Computed values

* Y<sub>2</sub>Sc<sub>5</sub>N<sub>7</sub> (space group R-3m, No. 166): PET-MAD-S 1.6 (machine-learned potential) G<sub>H</sub> 147.3 GPa, Hill Young's modulus E<sub>H</sub> 344.9 GPa, single-crystal elastic constant C11 364.4 GPa, single-crystal elastic constant C12 79.55 GPa, single-crystal elastic constant C13 73.98 GPa, single-crystal elastic constant C33 387.8 GPa
* AlSb (space group R-3m, No. 166), at 4 GPa: r2SCAN volume per atom 21.3 Å^3/atom [experiment: AlSb (F-43m) at ambient pressure: volume = 28.86 Å³/atom (diffraction)]
* C, sheet, +1.6% biaxial strain in its plane: PBEsol energy relative to the unstrained structure 16.04 meV atom⁻¹, avg. in-plane σ<sub>2D</sub> (tension > 0) 6.244 N/m
* Pb<sub>2</sub>SiGeN<sub>4</sub> (space group P3m1, No. 156), ε<sub>biax</sub> = +2% in the (0001) plane, all other strains zero: PET-OMat-S+D3(BJ) (machine-learned potential) energy relative to the unstrained structure 11.12 meV atom⁻¹, mean in-plane stress (negative in compression) 5.406 GPa
* GaTe, 2D sheet, ε<sub>biax</sub> = -1.2% in plane: PBEsol energy relative to the unstrained structure 2.717 meV atom⁻¹, avg. in-plane σ<sub>2D</sub> (tension > 0) -0.958 N/m
* ScFe5 (space group P6/mmm): r2SCAN D(E) averaged from about 0.2 eV below to about 0.2 eV above E<sub>F</sub> 0.764 states/eV per atom, spin polarisation of the electronic states near the Fermi level -61.62 %, largest local spin magnetic moment μ<sub>spin</sub> 2.611 μ_B
* β-MoSi2 (space group P6222): r2SCAN (remark: without LO-TO splitting) highest optical phonon frequency at Γ 418 1/cm [experiment: MoSi2 (I4/mmm): highest zone-centre phonon = 440 cm⁻¹ (Raman scattering)]
* WMoTe<sub>4</sub>, 2D sheet, ε<sub>biax</sub> = +1.6% in plane: PET-MAD-S 1.6 (machine-learned potential) (remark: without LO-TO splitting) highest optical phonon frequency at Γ 273 1/cm
* Sc<sub>2</sub>O<sub>2</sub>S (space group P6<sub>3</sub>/mmc, No. 194), uniaxial [1-100] strain of +0.5%: PBEsol average lateral strain -0.156 %
* Ge<sub>2</sub>Si (space group Fm-3m, No. 225): GFN1-xTB (tight binding) lowest zone-center optical phonon frequency (negative if imaginary) 120.1 1/cm
* AlBN<sub>2</sub> (space group P-6m2, No. 187), at 4 GPa: HSE06@PBE calculated bandgap 3.51 eV
* CO2 (space group Ima2), +2% biaxial strain in the (010) plane: PBEsol volume per atom 9.4 Å^3/atom [experiment: unstrained CO2 (Pa-3): volume = 14.82 Å³/atom (150 K, diffraction)]
* tetragonal BiOBr (space group P4/nmm, No. 129), +1.5% axial strain along [100] at fixed cross-section: r2SCAN+D4 (remark: doubtful) hole conductivity effective mass (directional harmonic mean) 1.080 m₀
* CdH<sub>2</sub>O<sub>2</sub>, 2D sheet: r2SCAN electron band mass 0.45 m₀
* rock salt BiSe: vdW-DF-C09 D(E) averaged from about 0.2 eV below to about 0.2 eV above E<sub>F</sub> 0.744 states/eV per atom, ΔE (vs. P-3m1 phase) 158.0 meV atom⁻¹
* NbWTe₄, two-dimensional crystal: PBEsol nearest-neighbor distance averaged over all atoms 2.728 Å, out-of-plane distance between the outermost atoms 3.833 Å, lattice parameter a 3.535 Å, cell parameter along the b axis 6.127 Å, average distance from the Te site to its 3 nearest neighbors 2.752 Å